| crystal | space group | theory | calculated band gap [eV] | measured |
|---|---|---|---|---|
| MgZnNiO3 | P3m1, #156 | hybrid DFT (HSE06) | 4.05 | - |
| Ga3AlO6 | R3, #146 | hybrid DFT (HSE06) | 5.27 | Al0.5Ga1.5O3 (alloy, monoclinic beta, C2/m): band gap 5.15 eV (film, XPS energy loss onset) |
| Ca2Pd12Cd2BN | P-4m2, #115 | DFT (r2SCAN) | 0.00 | - |
| Lu2ZrO5 | Cmcm, #63 | r2SCAN0 | 6.77 | - |